DFT results

A neutral nitrogen interstitial defect (N_i) in YSiO (R-3m) (supercell size: 24 atoms) was studied in MS2, where its calculated largest gap near EF equals 0.331 eV and its calculated HOMO-LUMO gap equals 0.000 eV.
A neutral bromine vacancy defect (Vac_Br) (5-fold site) in RbCu2Br3 (Cmcm) (supercell size: 24 atoms) was studied in r²SCAN+D3(BJ), where its calculated largest gap near EF equals 0.710 eV and its calculated HOMO-LUMO gap equals 0.472 eV.
Phosphorus replacing oxygen (P_O) (site 2 of 3) in Sr2Sn3O8 (C2/m) (site fraction 1/16) was studied in HSE06, where its calculated largest gap near EF equals 1.625 eV, its calculated HOMO-LUMO gap equals 1.625 eV, its net magnetic moment of the simulation cell (spin only) equals 1 Bohr magnetons and its largest single-site spin moment (m_max) equals 0.369 Bohr magnetons.
Mg2InAl3O8 (C2/m) was studied in HSE06, where its calculated largest gap near EF equals 5.333 eV and its calculated HOMO-LUMO gap equals 5.333 eV.
Lead replacing scandium (Pb_Sc) in thortveitite (scandium disilicate) (Pb doping level: 25%) was studied in LDA, where its calculated largest gap near EF equals 2.692 eV and its calculated HOMO-LUMO gap equals 0.000 eV.
BaLaNiRuO6 (I-4) was studied in r²SCAN+rVV10, where its calculated largest gap near EF equals 0.887 eV and its calculated HOMO-LUMO gap equals 0.887 eV.
Within HSE06, RbAg2FeV2O8 (P-3) (remark: not the ground state) is found to have a calculated largest gap near EF of 3.154 eV, a calculated HOMO-LUMO gap of 3.154 eV and a largest single-site spin moment (m_max) of 4.201 Bohr magnetons. As measured, it has an ordered moment of 3.3 μB (for Fe, 1.5 K, neutron powder diffraction).
Lead replacing tin (Pb_Sn) in ZnSnPSb (I2_12_12_1) (site fraction 1/8) was studied in HSE06, where its calculated largest gap near EF equals 0.334 eV and its calculated HOMO-LUMO gap equals 0.334 eV.